Calculations on wolframite InO4Ta with HSE06 hybrid DFT yield a theoretical VBM–CBM gap of 5.32 eV.
With r2SCAN+rVV10, we obtain for an AgGaHfS4(211) slab in Imma, no. 74 a surface energy of 0.70 J m-2.
With Boltzmann equation in PET-MAD, on a structure that the potential relaxed and DFT didn't, we obtain for Ge4K10S17Zn4 in F222, no. 22 (temperature: 300) an average lattice thermal conductivity at 300 K from the Boltzmann transport equation with a machine-learned potential of 0.35 W m⁻¹ K⁻¹, a highest principal lattice thermal conductivity at 300 K from the Peierls–Boltzmann equation with a machine-learned force field of 0.36 W m⁻¹ K⁻¹, a κ_L along the lowest-κ direction at 300 K (MLIP, BTE) of 0.33 W m⁻¹ K⁻¹, a max/min LTC anisotropy at 300 K (MLIP-BTE) of 1.06, an average isotopically pure lattice thermal conductivity at 300 K (BTE, machine-learning potential) of 0.35 W m⁻¹ K⁻¹ and a mean relative phonon linewidth at 300 K (BTE, machine-learning potential) of 7.39 %.
Calculations on CsNbWTe4 in Pbcm with HSE06 hybrid DFT yield a net spin moment of 0.00 Bohr magnetons per atom.
Calculations on Bi4Cu3La3 in I-43d, no. 220 with r2SCAN+rVV10 yield a net spin moment of 0.00 Bohr magnetons per atom.
Calculations on orthorhombic CMo2 with linear response in r2SCAN yield an electron-phonon mass enhancement parameter λ at the r2SCAN level of 0.71. As measured, it has an electron–phonon coupling constant of 0.51 (polycrystal, by McMillan's formula, inverted McMillan formula).
Calculations on Nb2O9V4 in Pbcn, no. 60 with r2SCAN+U yield a heat of formation of -2.61 eV atom⁻¹.
With Kwant, on bands from HSE06 with spin-orbit coupling, we obtain for BiKMg2Se in P21/m, no. 11 a forward peak current density of the tunnel junction of 1.7 log₁₀ of A/cm², a zero-bias specific tunnel resistance of -3.4 log₁₀ of Ω cm² and a tunnelling current at a reverse bias of 0.3 V of 3.9 log₁₀ of A/cm².
With r2SCAN+rVV10, we obtain for LuMn2PbTe8 in Amm2, no. 38 a theoretical density of 6.52 g/cm^3, an E_compound − E_competing phases of 102 meV atom⁻¹, a cohesive energy (E_coh) of 3.39 eV atom⁻¹ and a DOS(E_F) of 0.32 per eV per atom.
Calculations on Ag4Sn3 in R-3m with GGA-PBEsol yield a heat of formation of 0.05 eV atom⁻¹.
Calculations on the (023) surface of P4S6 in P21/c with r2SCAN+rVV10 yield a surface energy of 0.18 J m-2.
Calculations on In2Se4Sn in P-3m1, no. 164 with r2SCAN meta-GGA yield a theoretical density of 5.19 g/cm^3, an E_compound − E_competing phases of 55 meV atom⁻¹ and a cohesive energy (E_coh) of 3.16 eV atom⁻¹.
With HSE06 hybrid DFT, we obtain for Nb2O6Pb in Pbcn, no. 60 a theoretical minimum direct energy gap of 4.37 eV, a theoretical SOC-corrected band gap of 4.25 eV, a theoretical density of 6.58 g/cm^3 and an E_compound − E_competing phases of 11 meV atom⁻¹. Experimentally, Nb2O6Pb (changbaiite, R3m) has a density of 6.48 g/cm³.
Calculations on O9Ru2Sr5 in I4/mmm, no. 139 with r2SCAN meta-GGA yield a heat of formation of -2.42 eV atom⁻¹.
Calculations on a Si3Tc4V(112) slab in I4/mcm, no. 140 with r2SCAN meta-GGA yield an electron work function of 4.42 eV.
With r2SCAN meta-GGA, we obtain for As3Sb4Sn in R3m, no. 160 a theoretical density of 6.23 g/cm^3, an E_compound − E_competing phases of 32 meV atom⁻¹, a cohesive energy (E_coh) of 2.74 eV atom⁻¹ and a DOS(E_F) of 0.26 per eV per atom.